Computed values

crystal	space group	theory	remark	result	lab value
Na₄La₂(CO₃)₅	No. 36	HSE06 hybrid DFT	-	net moment 0.00 μB/atom	-
ScPaF8	P4/mcc	r2SCAN+rVV10	-	net moment 0.00 μB/atom	-
V₂Fe₃IrBe₂	No. 224	r2SCAN meta-GGA	-	density 9.19 g/cm³; cohesive energy 4.95 eV/atom; states at Fermi level 0.54 per eV per atom	-
monoclinic HoO(OH)	-	HSE06 hybrid DFT	4f levels left out	calculated band gap 5.83 eV	-
NaGdS₂	No. 166	r2SCAN meta-GGA	-	energy of formation -2.10 eV/atom	-
ThAsSe	No. 129	r2SCAN meta-GGA	-	energy of formation -1.64 eV/atom	-
CrBr3	Pm-3m	r2SCAN+U	-	bulk modulus 37 GPa	CrBr3 (rhombohedral layered, ambient-pressure phase, R-3): bulk modulus 23 GPa (300 K, high-pressure X-ray powder diffraction)
LiMn₂Zn₂P₃	No. 156	HSE06 hybrid DFT	-	calculated least direct gap 2.20 eV	-
MnAs₂O₆	No. 162	spin-polarised G0W0@r2SCAN (with PBEsol+U's spin-orbit coupling added)	-	splitting of the conduction edge between the spins by G0W0 from r2SCAN with spin-orbit coupling 0.00 eV; band gap by G0W0 from r2SCAN with spin-orbit coupling 4.24 eV; margin from the conduction edge up to the lowest empty d level by G0W0 from r2SCAN with spin-orbit coupling 2.05 eV	-
Li₂PbCl₆	No. 163	r2SCAN+rVV10	-	energy to give off Cl2 0.04 eV per molecule; mass that the first step gives off as Cl2 16.3 %	-
Na₆Sb₇S₁₃	No. 148	r2SCAN+rVV10	-	net moment 0.00 μB/atom	-
ReFe₂Be₂₀	No. 227	r2SCAN meta-GGA	-	density 3.99 g/cm³; cohesive energy 4.09 eV/atom; states at Fermi level 0.282 per eV per atom	-
WMoO₄	No. 2	r2SCAN meta-GGA	-	energy of formation -2.12 eV/atom	-
CaCr₂O₄ spinel	-	r2SCAN+U	-	volume 11.7 Å³/atom	CaCr2O4 (Pmmn): volume 11.79 Å³/atom (diffraction)
PtXeF6	P-1	r2SCAN meta-GGA	-	largest atomic moment 0.55 μB; magnetisation 0.16 T; size of the spin polarisation at Fermi level 100 %; lead of parallel spins over the best other order 3 meV per magnetic atom	-
Er₃O₄Br	No. 63	DFT (PBE)	-	volume 17.0 Å³/atom	-
RbCdP	No. 129	HSEsol	-	volume 26.7 Å³/atom	-
CuBr₂Cl₄	No. 12	DFT (PBE)	-	largest atomic moment 0.45 μB; magnetisation 0.00 T; lead of parallel spins over the best other order -8 meV per magnetic atom	-
NaZnGeF₇	No. 46	HSE06 hybrid DFT	-	volume 14.3 Å³/atom	-
TlAgS2	Pmc21	HSE06 hybrid DFT	-	volume 25.8 Å³/atom	-
MgCd₂O(OH)₄	No. 164	r2SCAN+D3	-	volume 9.6 Å³/atom	-
RbAuO(O₂)	No. 15	r2SCAN meta-GGA	-	volume 20.5 Å³/atom	-
Na₄MnN₃	No. 12	r2SCAN meta-GGA	-	net moment 0.00 μB/atom	-
Cs₃Er₂F₉	No. 160	HSE06 hybrid DFT	4f levels left out	calculated least direct gap 8.98 eV	-